In4B3P7 (Cm) by PBEsol+D3(BJ) (remark: doubtful: the gap is so narrow that the bands may be crossed or inverted) → computed bandgap 0.07 eV
intermetallic Ag6ZnSn (Pmm2), under an applied pressure of 5 GPa by PW91 → computed bandgap 0.00 eV
SnSSe (P3m1), +2.4% biaxial strain in the (0001) plane, other dimensions held by DFT (LDA) → computed bandgap 0.36 eV; vs observed: SnSSe (alloy, P-3m1): band gap = 1.59 eV (nanostructure, diffuse reflectance)
intermetallic Mo7Ag (C2/m), +2% (001) biaxial strain by WC → computed bandgap 0.00 eV
Al3PAsSb (P3m1) by PBE+D2 → computed bandgap 0.56 eV
NaCuO (P4/mmm) by PBE+D3 → computed bandgap 0.47 eV
PbSiP2 (R3m), +1.6% biaxial strain in (0001), no Poisson relaxation by DFT-HSE06 → computed bandgap 1.00 eV
lutetium gallium aluminum oxide (LuGa2AlO6) (Cm), +3% (001) biaxial strain by HSE06@PBE → computed bandgap 3.87 eV
fcc iridium (Fm-3m) by MS2 → computed bandgap 0.00 eV; vs observed: band gap = 0 eV (fcc, a metal, no gap)
sodium niobium sulfide (NaNbS2) (P63/mmc) by PW91 → computed bandgap 0.62 eV
InScN2 (P3m1) by PBE0 → computed bandgap 2.97 eV
lanthanum yttriate (P3m1) by GW (G₀W₀@PBE) → computed bandgap 5.77 eV
potassium niobium oxide (K3NbO8) (I-42m), +2.4% (100) biaxial strain by DFT-r2SCAN → computed bandgap 3.31 eV
elemental sulfur (P3221) by HSE06@PBE → computed bandgap 3.61 eV; vs observed: S (orthorhombic, Fddd): band gap = 2.6 eV
ordered CdS0.5Se0.5 (P3m1) by GW (G₀W₀@PBE) → computed bandgap 1.54 eV
PbAl2ZrO6 (I-42m), at 20 GPa by HSE06@PBE → computed bandgap 2.82 eV
Cd3F2Br4 (I4/mmm), +0.8% (001) biaxial strain by rev-vdW-DF2 → computed bandgap 1.73 eV
GaAl2P3 (P3m1) by DFT (LDA) → computed bandgap 1.44 eV
HfZr2TiO8 (P-42m), at 7.5 GPa by r2SCAN0 → computed bandgap 6.23 eV
ordered Ti0.5Hf0.5O2 (Cmmm) by revPBE → computed bandgap 2.21 eV; vs observed: Ti0.5Hf0.5O2 (orthorhombic, Pbcn): optical gap = 3.42 eV (film, annealed, indirect allowed transition, XPS Hf:Ti 0.38:0.62, optical absorption)
cubic zirconium(IV) oxide by GW (G₀W₀@PBEsol) → computed bandgap 4.82 eV; vs observed: band gap = 5.8 eV (cubic fluorite, indirect)
Sn2Si7C (P1), -2.4% (001) biaxial strain by DFT-PBEsol (remark: doubtful: it relaxed to a cell whose proportions differ from the given one's by over 8%) → computed bandgap 0.00 eV
CuSn5O6 (P4mm), +2.4% biaxial strain in the (001) plane, other dimensions held by DFT (LDA) → computed bandgap 0.00 eV
sodium tantalum niobium oxide (Na2TaNbO6) (P4/m), +1% (001) biaxial strain by HSE06@PBE → computed bandgap 3.74 eV